Computed values

Within PET-OMat-S (machine-learned potential), intermetallic Pt3Ni2Cd [P4/mmm] is found to have a formation energy per atom of -0.13 eV atom⁻¹.

Within optB88-vdW, intermetallic La2PtAl3 [R-3m] (at 2 GPa) is found to have a volume of 21.2 Å^3/atom.

Within EAM (force field), intermetallic Zr3Co [Cmcm] (remark: doubtful: it relaxed to a cell whose proportions differ from the given one's by over 8%; without LO-TO splitting) is found to have a highest-frequency Γ mode without LO–TO splitting of 237 cm-1.

intermetallic Pd3Cd [Pmm2] was studied in DFT (PBEsol), where its electrical resistivity at 300 K equals 11.3 μΩ·cm.

Within HISS, GaB4P4Sb [I-4] is found to have a computed lowest direct bandgap of 2.727 eV.

intermetallic Ti2Ni2InBi [I-42d] was studied in hybrid DFT (HSE06), where its crystallographic density D_x equals 8.455 g/cm3, its ⟨d_NN⟩ equals 2.550 angstrom, its unit cell dimension a equals 5.946 angstrom, its c lattice constant equals 11.93 angstrom and its average distance between Bi and its 4 nearest neighbours equals 2.577 angstrom.

YTaN2O [Ima2] was studied in hybrid DFT (HSE06), where its computed lowest direct bandgap equals 2.265 eV. In the lab, YTaN2O (alloy, Pnma) shows a band gap of 2.1 eV (diffuse reflectance).

Ge2ZnS2Te [P3m1] was studied in DFT (r2SCAN) (remark: doubtful: it relaxed to a cell whose proportions differ from the given one's by over 8%), where its lowest zone-center optical phonon frequency (negative if imaginary) equals 21.12 cm-1.

Within HISS, Ce4Mn4SiGe3 [I4mm] (at 20 GPa) is found to have a computed bandgap energy of 0.00 eV.

Within DFT (PBEsol), CaZnF4 [I41/a] (remark: without LO-TO splitting) is found to have a highest-frequency Γ mode without LO–TO splitting of 471 cm-1. In the lab, it shows a highest zone-centre phonon of 474 cm⁻¹ (scheelite, single crystal, 300 K, Raman scattering).

Within DFT (r2SCAN), ordered Mg0.8Zn0.2O [Immm] (-2% biaxial strain in the (010) plane) is found to have a strain energy of 8.820 meV atom⁻¹ and a ⟨σ_∥⟩ (tension positive) of -7.692 GPa.

Within hybrid DFT (HSE06), AlNbMo4 [P-3m1] is found to have a mean density of states in a window of roughly ±0.2 eV centred on E_F of 0.582 states/eV per atom, a shear modulus (VRH average) of 81.31 GPa, a Young's modulus E in the Hill approximation of 218.0 GPa, a C11 of 360.8 GPa, a C12 of 194.5 GPa and a C13 of 140.7 GPa.

Within DFT (r2SCAN), A15 niobium-tin is found to have a formation energy per atom of -0.23 eV atom⁻¹. When NbSn0.3333 (alloy, Pm-3n) is measured, the formation enthalpy is -21.59 kJ/mol (298 K, Knudsen effusion mass spectrometry at high temperature).

ZnCdAl4O8 (zinc cadmium aluminum oxide) [C2/m] was studied in hybrid DFT (HSE06), where its max. Γ phonon freq. (computed cell) equals 750.3 cm-1.

CsAgC2 (cesium silver carbide) [P42/mmc] was studied in DFT (r2SCAN), where its ⟨ε_∞⟩ equals 3.118, its directionally averaged long-wavelength refractive index equals 1.766 and its birefringence n_∥ − n_⊥ relative to the optic axis equals -0.195.

15R-ZnS [R3m] was studied in hybrid DFT (HSE06), where its computed bandgap energy equals 3.44 eV. In the lab, ZnS (β (cubic)) shows a band gap of 3.6 eV (direct).